{"formula": "Ca3AsBrCl2", "sg": "No. 123", "case": "constrained to the Ca3SbBrCl2 lattice", "xc": "r2SCAN+D4", "calculated smallest direct gap [eV]": 2.213}
{"formula": "MoB3", "sg": "R-3m", "case": "+2.4% biaxial strain in the (0001) plane", "xc": "hybrid DFT (HSE06)", "remark": "without LO-TO splitting", "top zone-centre optical mode [cm^-1]": 890}
{"formula": "alpha-WB", "sg": "I41/amd", "xc": "DFT (r2SCAN)", "formation energy [eV per atom]": -0.4, "experiment": "formation enthalpy = -66.1 kJ/mol (tetragonal, 298 K)"}
{"formula": "ZrS3", "sg": "No. 11", "case": "uniaxially strained by +0.75% along [100]", "xc": "rev-vdW-DF2", "ΔE vs. the undeformed cell [meV per atom]": 0.358, "applied uniaxial stress (σ > 0 for tension) [GPa]": 0.738}
{"formula": "InCuNiTi", "sg": "No. 216", "xc": "r2SCAN+SOC", "calculated band gap Eg [eV]": 0.0}
{"formula": "Al2Ni4ZrY", "sg": "No. 187", "xc": "DFT (PBEsol)", "average volume per atom [Å³ per atom]": 15}
{"formula": "AlCoSi", "sg": "No. 11", "xc": "DFT (r2SCAN)", "D(E) averaged from about 0.2 eV below to about 0.2 eV above EF [states/eV per atom]": 0.450, "direction-averaged Drude plasma frequency [eV]": 4.308, "orientationally averaged ρλ figure of merit [10⁻¹⁶ Ω m²]": 12.60}
{"formula": "TiNb2B4", "sg": "Immm", "xc": "HSEsol", "D(E) averaged from about 0.2 eV below to about 0.2 eV above EF [states/eV per atom]": 0.143}
{"formula": "Pb2CGe", "sg": "P3m1", "xc": "DFT (PBEsol)", "C33 [GPa]": 93.08, "C44 [GPa]": 16.50, "VRH Poisson's ratio": 0.349, "longitudinal acoustic velocity (polycrystalline average) [km s⁻¹]": 3.098, "shear sound speed (polycrystalline) [km s⁻¹]": 1.490, "Debye temperature from elastic wave velocities [K]": 171.6}
{"formula": "NiIrGe4", "sg": "No. 123", "xc": "BLYP", "remark": "doubtful: it includes the strain energy of another functional's geometry", "formation energy [eV per atom]": 0.0}
{"formula": "Zn2SnGeP4", "sg": "I-4", "case": "+1.2% shear strain between [100] and [001]", "xc": "hybrid DFT (HSE06)", "calculated smallest direct gap [eV]": 1.969}
{"formula": "TiHf2GeO8", "sg": "No. 35", "xc": "DFT (r2SCAN)", "remark": "without LO-TO splitting", "top zone-centre optical mode [cm^-1]": 817}
{"formula": "BN", "sg": "No. 187", "case": "uniaxially strained by +1.5% along [0001]", "xc": "SCAN+rVV10", "calculated smallest direct gap [eV]": 5.055, "experiment": "BN (hexagonal (h-BN), P63/mmc): smallest direct gap = 6.45 eV (film, doped, 300 K, photocurrent excitation spectroscopy)"}
{"formula": "InIr2Mg", "sg": "No. 225", "xc": "DFT (LDA)", "D(E) averaged from about 0.2 eV below to about 0.2 eV above EF [states/eV per atom]": 0.285, "mean Fermi velocity ⟨vF⟩ [10⁵ m/s]": 8.942, "direction-averaged Drude plasma frequency [eV]": 6.422, "orientationally averaged ρλ figure of merit [10⁻¹⁶ Ω m²]": 11.33}
{"formula": "Tl2Pt3Sr", "sg": "No. 191", "xc": "PET-MAD-S 1.6 (machine-learned potential)", "remark": "without LO-TO splitting", "top zone-centre optical mode [cm^-1]": 184}
{"formula": "Al5N2P3", "sg": "No. 44", "xc": "BEEF-vdW", "formation energy [eV per atom]": -0.8}